Calculated properties

## Al3InN4 (Cm), -1.5% uniaxial strain along [010]
PBEsol results
volume per atom: 12 Å³/atom

## AuCu9Ga2 (P3m1, #156), -1.6% isotropic strain within the (0001) plane
PET-OMAD-S (machine-learned potential) results
volume per atom: 12 Å³/atom

## MgFBr (P6_3/mmc, #194), +2.4% [1-100] uniaxial strain
PBEsol results
directional harmonic mean hole mass ⟨1/mh*⟩⁻¹: 1.556 m0
E(ε) − E(0): 0.151 meV per atom
σ (uniaxial, tension positive): 0.112 GPa

## VNi2Pb (Fm-3m, #225)
revPBE results
electronic DOS in a window of about ±0.2 eV centered on the Fermi energy: 1.400 states/eV per atom
mean magnitude of the group velocity on the Fermi surface: 1.727 10⁵ m/s
spin polarisation of the electronic states near the Fermi level: 47.09 %
largest local magnetic moment (spin contribution): 1.743 μB

## SnGeSe2 (R-3m, #166), +3.6% [11-20] uniaxial strain
optB86b-vdW results
E(ε) − E(0): 6.675 meV per atom
σ (uniaxial, tension positive): 2.385 GPa

## WMoTe4 (P-6m2, #187), -1.6% isotropic strain within the (0001) plane
HSE06@PBE results
calculated direct gap Eg,dir: 1.617 eV

## NbP (I4_1md, #109), +1% [001] uniaxial strain
PBEsol results
E(ε) − E(0): 0.817 meV per atom
σ (uniaxial, tension positive): 1.812 GPa

## B2 NiMn (Pm-3m, #221)
SevenNet-0 (machine-learned potential) results
volume per atom: 12 Å³/atom
observed: volume 13.23 Å³/atom (diffraction)